[DFT (r2SCAN)] AlGa₂N₃ (No. 6), neutral Ga vacancy (VGa) (site 4 of 4), cell size N_atoms = 48: calculated maximum gap around the Fermi energy = 1.591 eV, calculated energy gap between occupied and unoccupied states = 0.553 eV [experimental value: AlGa2N3 (alloy, P63mc): band gap = 4.09 eV (film, photoluminescence peak)]
[revTPSS] AgF₆FeRb₂ (No. 225) (remark: not the ground state): calculated maximum gap around the Fermi energy = 0.747 eV, calculated energy gap between occupied and unoccupied states = 0.747 eV
[DFT (r2SCAN)] AsP₃ (No. 146), neutral As-on-P antisite defect (AsP), cell size N_atoms = 36: calculated maximum gap around the Fermi energy = 1.265 eV, calculated energy gap between occupied and unoccupied states = 1.265 eV
[MN15] Ga2Te5 (I4/m), S substituting for Ga, 1 in 8 (remark: doubtful): calculated maximum gap around the Fermi energy = 1.467 eV [experimental value: Ga2Te5 (I4/m): smallest direct gap = 1.36 eV (film, optical absorption corrected for scattering)]
[hybrid DFT (HSE06)] B₂CaO₆Si (No. 148), S on the O site (SO), x_S = 4.17%: calculated maximum gap around the Fermi energy = 5.981 eV, calculated energy gap between occupied and unoccupied states = 5.981 eV
[RS-DDH] Sn7ZnO8 (Amm2), Cu substituting for Sn (site 2 of 5), 1 in 14: calculated maximum gap around the Fermi energy = 1.550 eV, calculated energy gap between occupied and unoccupied states = 1.550 eV, total spin moment per cell = 1 μB, largest atomic spin magnetic moment = 0.694 μB
[DD-RSH-CAM] IrN₂ (No. 14), Pt on the Ir site (PtIr), 1 out of 12: calculated maximum gap around the Fermi energy = 0.657 eV, calculated energy gap between occupied and unoccupied states = 0.657 eV, total spin moment per cell = 1 μB, largest atomic spin magnetic moment = 0.371 μB
[DFT (r2SCAN)] KIBr6 (C2/m): calculated maximum gap around the Fermi energy = 1.108 eV, calculated energy gap between occupied and unoccupied states = 1.108 eV
[DFT-PBEsol] Cd₃Hg₄MgTe₈ (No. 6), Bi on the Hg site (BiHg) (site 1 of 4), 1 out of 8: calculated maximum gap around the Fermi energy = 0.234 eV, calculated energy gap between occupied and unoccupied states = 0.000 eV
[r²SCAN0] Bi₂O₆SrZr (No. 146), neutral Sr vacancy (VSr), cell size N_atoms = 40: calculated maximum gap around the Fermi energy = 4.197 eV, calculated energy gap between occupied and unoccupied states = 4.197 eV
[hybrid DFT (HSE06)] In₂Li₂STe₃ (No. 5), I on the Te site (ITe) (site 1 of 2), 1 out of 12: calculated maximum gap around the Fermi energy = 1.826 eV, calculated energy gap between occupied and unoccupied states = 0.000 eV
[DFT (LDA)] portlandite (CaH₂O₂), neutral H vacancy (VH), cell size N_atoms = 45: calculated maximum gap around the Fermi energy = 3.792 eV, calculated energy gap between occupied and unoccupied states = 0.201 eV
[RS-DDH] ZnWO4 (P2/c): calculated maximum gap around the Fermi energy = 4.775 eV, calculated energy gap between occupied and unoccupied states = 4.775 eV
[hybrid DFT (HSE06)] In₂O₅Sn (No. 63): calculated maximum gap around the Fermi energy = 2.984 eV, calculated energy gap between occupied and unoccupied states = 2.984 eV
[PBE0] SZn (No. 156): calculated maximum gap around the Fermi energy = 4.018 eV, calculated energy gap between occupied and unoccupied states = 4.018 eV [experimental value: SZn (phase not stated): band gap = 3.8 eV (298 K)]
[hybrid DFT (HSE06)] Cd₇Se₅Te₃Zn (No. 6): calculated maximum gap around the Fermi energy = 1.301 eV, calculated energy gap between occupied and unoccupied states = 1.301 eV
[hybrid DFT (HSE06)] AgAsO₃ (No. 148), Cu on the Ag site (CuAg), 1 out of 8 (remark: doubtful): calculated maximum gap around the Fermi energy = 1.317 eV
[DFT-PBEsol] Cd₂SeTe (No. 8): calculated maximum gap around the Fermi energy = 0.413 eV, calculated energy gap between occupied and unoccupied states = 0.413 eV
[hybrid DFT (HSE06)] FrCuCl3 (C2/c), neutral Cu vacancy, 30-atom cell: calculated maximum gap around the Fermi energy = 2.881 eV, calculated energy gap between occupied and unoccupied states = 1.205 eV, total spin moment per cell = 3 μB, largest atomic spin magnetic moment = 0.661 μB
[hybrid DFT (HSE06)] CdCl₂SSn (No. 63): calculated maximum gap around the Fermi energy = 3.312 eV, calculated energy gap between occupied and unoccupied states = 3.312 eV [experimental value: CdCl2SSn (orthorhombic): band gap = 2.87 eV]
[hybrid DFT (HSE06)] Chevrel-phase Mo₃S₄, Cl on the S site (ClS) (3-fold site), 1 out of 16: calculated maximum gap around the Fermi energy = 0.755 eV, calculated energy gap between occupied and unoccupied states = 0.000 eV [experimental value: undoped Mo3S4 (Mo6PbS8 type, R-3): band gap = 0 eV (a metal, no gap)]
[GW (G₀W₀@r²SCAN)] Sr2InTaO6 (C2/m): calculated maximum gap around the Fermi energy = 5.979 eV, calculated energy gap between occupied and unoccupied states = 5.979 eV [experimental value: Sr2InTaO6 (P21/c): band gap = 3.84 eV (powder, diffuse reflectance)]
[hybrid DFT (HSE06)] Cd₄Hg₃S₆Se (No. 160), neutral Se-on-S antisite defect (SeS) (site 1 of 6), cell size N_atoms = 42 (remark: doubtful): calculated maximum gap around the Fermi energy = 0.661 eV
[HISS] Ag₂GeHgSe₃Te (No. 8), Cu on the Ag site (CuAg), 1 out of 8: calculated maximum gap around the Fermi energy = 0.693 eV, calculated energy gap between occupied and unoccupied states = 0.693 eV
[hybrid DFT (HSE06)] Ca₃GeN₃ (No. 148): calculated maximum gap around the Fermi energy = 1.264 eV, calculated energy gap between occupied and unoccupied states = 1.264 eV
[HSE12s] I₂PdSe₆, nanosheet: calculated maximum gap around the Fermi energy = 2.014 eV, calculated energy gap between occupied and unoccupied states = 2.014 eV
[TASK] GeHf₂O₈Si (No. 35), In on the Si site (InSi), 1 out of 4: calculated maximum gap around the Fermi energy = 4.408 eV, calculated energy gap between occupied and unoccupied states = 0.000 eV
[TPSS] Ge3Si4 (R-3m): calculated maximum gap around the Fermi energy = 0.429 eV, calculated energy gap between occupied and unoccupied states = 0.429 eV
[WC] InGa4Al2N7 (Cm), neutral Ga-on-Al antisite (site 1 of 2), 42-atom cell: calculated maximum gap around the Fermi energy = 1.003 eV, calculated energy gap between occupied and unoccupied states = 1.003 eV
[DFT (LDA)] CdN₃O₆Tl (No. 146): calculated maximum gap around the Fermi energy = 1.996 eV, calculated energy gap between occupied and unoccupied states = 1.996 eV
[r²SCAN+SOC] AuBaScSe₃ (No. 11): calculated maximum gap around the Fermi energy = 0.369 eV, calculated energy gap between occupied and unoccupied states = 0.369 eV
[hybrid DFT (HSE06)] Mg₂O₄Si (No. 164), Ag on the Si site (AgSi), 1 out of 4: calculated maximum gap around the Fermi energy = 3.069 eV, calculated energy gap between occupied and unoccupied states = 2.478 eV, total spin moment per cell = 1 μB, largest atomic spin magnetic moment = 0.674 μB [experimental value: undoped Mg2O4Si (forsterite, Pnma): band gap = 7.8 eV]